Computed values

Q: What does PBEsol+DMFT give for TiPtTe4 (space group P2/m) (at 6 GPa)?
A: The theoretical band gap is 0.00 eV.

Q: What does HSE12s+SOC give for LaNi (space group No. 194)?
A: The density of states within about 0.2 eV of the Fermi level is 0.727 states/eV per atom and the mean Fermi velocity is 4.297 10⁵ m/s.

Task: estimate the GGA-PBEsol result for Nb2Mn4GeSi (space group P4/mmm) (remark: without LO-TO splitting).
Answer: highest zone-center phonon frequency 364 cm⁻¹

Q: What does LDA give for kesterite CZTSe (space group No. 82) (remark: doubtful: it includes the strain energy of another functional's geometry)?
A: The formation energy is -0.25 eV per atom.
As measured, Cu2ZnSnSe4 (I-4) has a formation enthalpy of -391.91 kJ/mol (298 K, calorimetry from elements).

Q: What does r²SCAN give for Al3Fe12Ga (space group No. 44) (spins alternating (010) planes)?
A: The theoretical band gap is 0.00 eV.

Task: estimate the WC result for AgTa2 (space group No. 69).
Answer: density of states within about 0.2 eV of the Fermi level 0.685 states/eV per atom and mean Fermi velocity 4.455 10⁵ m/s

Q: What does MACE-MPA-0 (machine-learned potential) give for GaNb15 (space group No. 221)?
A: The formation energy is -0.04 eV per atom.

Q: What does OFR2 give for L12 Ni3Sn?
A: The volume is 12.4 Å³ per atom.
When Ni3Sn (Pm-3m) is measured, the volume is 13.03 Å³/atom (diffraction).

Task: estimate the LDA+SOC result for Bi2RuScO6 (space group P4/mmm).
Answer: net magnetic moment 0.01 μB per atom

Task: estimate the GGA-PBEsol result for Cr2HfIn (space group No. 123) (remark: not the ground state; doubtful).
Answer: density of states within about 0.2 eV of the Fermi level 0.969 states/eV per atom, mean Fermi velocity 2.401 10⁵ m/s and spin polarisation near the Fermi level -32.92 %

Task: estimate the PBEsol+DMFT result for Fe6N2NiPt (space group No. 123) (P4/mmm order with 33% unlike pairs).
Answer: largest lasting moment of a d shell in the paramagnet 2.124 μB, largest instantaneous moment of a d shell 2.546 μB and mass enhancement of the quasiparticles 4.298

Task: estimate the LAK result for Al5GePd3Ru3 (space group No. 35) (remark: doubtful: it includes the strain energy of another functional's geometry).
Answer: formation energy -0.73 eV per atom

Q: What does r²SCAN give for As3Fe2Ti2Zr2 (space group No. 44)?
A: The density of states within about 0.4 eV of the Fermi level is 0.602 states/eV per atom, the spin polarisation near the Fermi level is -29.41 %, the largest spin moment on one atom is 2.379 μB and the energy relative to the Amm2 order is -89.79 meV/atom.

Q: What does GGA-PBEsol give for Sr2InAg4Ga3 (space group P-4m2)?
A: The density of states within about 0.2 eV of the Fermi level is 0.460 states/eV per atom.

Task: estimate the PET-MAD-S 1.6 (machine-learned potential) result for AgLaMgSi2 (space group No. 119).
Answer: elastic constant C44 48.18 GPa, Poisson's ratio (Hill average) 0.244, longitudinal speed of sound in a polycrystal 5.032 km/s, transverse speed of sound in a polycrystal 2.929 km/s and elastic Debye temperature 353.6 K

Task: estimate the PET-OMat-S (machine-learned potential) result for Ag5ClSe2 (space group No. 12) (+1.6% biaxial strain in the (001) plane).
Answer: volume 22.3 Å³ per atom

Q: What does GGA-PBEsol give for FeB (space group Pnma) (spins 90° spiral)?
A: The mean distance to the nearest neighbour is 1.955 Å.

Q: What does HSE give for CdBH5 (space group C2/c) (-0.5% biaxial strain in the (001) plane)?
A: The theoretical smallest direct gap is 3.647 eV and the hole mass (harmonic mean over directions) is 1.013 m_e.

Task: estimate the PET-OMAD-S (machine-learned potential) result for Sr2MgAg4Ga3 (space group P-4m2).
Answer: lowest optical phonon at the zone centre (negative if imaginary) 50.49 cm⁻¹

Task: estimate the r²SCAN result for potassium hexahydridosilicate (space group No. 225).
Answer: Poisson's ratio (Hill average) 0.246, longitudinal speed of sound in a polycrystal 4.893 km/s, transverse speed of sound in a polycrystal 2.839 km/s and elastic Debye temperature 399.8 K

Q: What does HSEsol give for C8H6N2O2Te4 (space group No. 2) (-1.5% biaxial strain in the (010) plane)?
A: The theoretical band gap is 0.00 eV.

Q: What does rev-vdW-DF2 give for SnTe3 (space group No. 59)?
A: The volume is 31.9 Å³ per atom.

Task: estimate the HSE result for BrGdS (space group No. 129).
Answer: largest spin moment on one atom 6.870 μB

Q: What does mBEEF give for FeMn2Ni2Pt (space group No. 99)?
A: The density of states within about 0.2 eV of the Fermi level is 0.481 states/eV per atom, the spin polarisation near the Fermi level is -38.20 % and the largest spin moment on one atom is 3.853 μB.